Calculated properties

Compound  Symmetry  Functional  Remark  Result  experiment
Co2FeGa  Fm-3m  r2SCAN+rVV10  -  atomisation energy per atom 4.75 eV/atom  -
AuCu3-type Pd<sub>3</sub>Y  -  DFT-PBEsol  -  cell length a 4.058 Å  a = 4.074 Å (AuCu3 I type (L1_2))
α-magnesium dihydride  P4<sub>2</sub>/mnm, No. 136  MACE-MPA-0 (a learned potential that was trained on PBE), at its own relaxed structure and not DFT's  -  volume 10.1 A^3/atom  volume = 10.27 Å³/atom (diffraction)
calcite-type cobaltous carbonate  -  r2SCAN+D4  -  isotropic shear modulus 61.8 GPa; Young's modulus of a randomly oriented polycrystal 161 GPa; polycrystalline Poisson's ratio ν 0.306; C<sub>11</sub> 270 GPa; C<sub>12</sub> 121 GPa; C<sub>13</sub> 87.7 GPa  -
orthorhombic strontium zirconium trioxide  Pnma, No. 62  optB88-vdW  -  volume 14.0 A^3/atom  volume = 13.79 Å³/atom (diffraction)
NaCl-type indium(II) telluride  -  LAK  without LO-TO splitting  highest-frequency Γ mode without LO–TO splitting 58 cm⁻¹  -
orthorhombic bismuth zinc oxyborate  Pba2, No. 32  r2SCAN+D3  -  calculated smallest valence-to-conduction band separation at the same k-point 3.15 eV  -
karrooite (magnesium dititanate)  Cmcm, No. 63  HSEsol  -  calculated smallest valence-to-conduction band separation at the same k-point 4.58 eV  band gap = 3.4 eV (pseudobrookite)
type-I clathrate K<sub>4</sub>Si<sub>23</sub>  -  HSE06+D3  -  characteristic Debye temperature Θ 603 K  Debye temperature = 577 K (type-I clathrate)
monoclinic manganese tungsten oxide  P2/c, No. 13  HSEsol  -  cell length a 4.778 Å; cell parameter along the b axis 5.717 Å; cell parameter along the c axis 4.945 Å; β 91.09 degrees  a = 4.823, b = 5.753, c = 4.992 Å (monoclinic wolframite, 1.5 K, diffraction, on the paper's own axes)
monoclinic CaO<sub>5</sub>SiSn  C2/c, No. 15  DFT (LDA)  of the electrons alone, at long wavelengths  refractive index n 1.87; optical anisotropy Δn 0.0517  refractive index = 1.784 (malayaite, at 589 nm, single value given for biaxial mineral)
defect chalcopyrite CdGa2S4  I-4  DFT-PBEsol  -  calculated smallest valence-to-conduction band separation at the same k-point 2.17 eV  smallest direct gap = 3.44 eV (optical absorption)
pyrite-type ruthenium(IV) sulfide  -  AM05  -  volume 14.4 A^3/atom  volume = 14.72 Å³/atom (diffraction)
rock-salt NaCl  Fm-3m, No. 225  vdW-DF3-opt2  -  calculated smallest valence-to-conduction band separation at the same k-point 5.04 eV  band gap = 8.5 eV (rock-salt, approximate)
rhombohedral tetraboron carbide  R-3m, No. 166  MACE-MPA-0 (a learned potential that was trained on PBE), at its own relaxed structure and not DFT's  -  heat of formation -0.03 eV/atom  formation enthalpy = -72 kJ/mol
monoclinic Bi<sub>7</sub>F<sub>11</sub>O<sub>5</sub>  C2, No. 5  DFT-HSE06  it relaxed far from the starting structure  cell length a 13.610 Å; cell parameter along the b axis 5.613 Å; cell parameter along the c axis 9.197 Å; β 96.02 degrees  a = 13.524, b = 5.529, c = 9.189 Å (293 K, powder X-ray diffraction, on the paper's own axes)
hexagonal dinickel phosphide  P-62m, No. 189  r2SCAN+rVV10  -  magnetic moment 0.00 μ_B/atom  -
Be2SiO4  R-3  r2SCAN+D4  -  heat of formation -3.06 eV/atom  formation enthalpy = -2117 kJ/mol (298 K)
monoclinic gallium tin sulfide Ga<sub>4</sub>SnS<sub>7</sub>  Pc, No. 7  DFT-r2SCAN  -  cell length a 7.314 Å; cell parameter along the c axis 12.517 Å; β 106.35 degrees  a = 7.269, b = 6.361, c = 12.408 Å (293 K, X-ray diffraction, on the paper's own axes)
cubic caesium  Im-3m, No. 229  r2SCANh  -  magnetic moment 0.00 μ_B/atom  -
monoclinic aluminium molybdate  -  r2SCAN+D3  D3 may have made this false  heat of formation -2.46 eV/atom  -
Bi12GeO20  I23  r2SCAN+rVV10, corrected for spin-orbit coupling  -  calculated smallest valence-to-conduction band separation at the same k-point 2.82 eV  -
orthorhombic cesium dysprosium cadmium selenide CsDyCdSe<sub>3</sub>  Cmcm, No. 63  MS2  4f levels left out  calculated bandgap 2.55 eV  band gap = 2.57 eV (single crystal, (010) face)
B1 yttrium monoantimonide  -  revPBE+D3  -  volume 28.4 A^3/atom  volume = 29.28 Å³/atom (diffraction)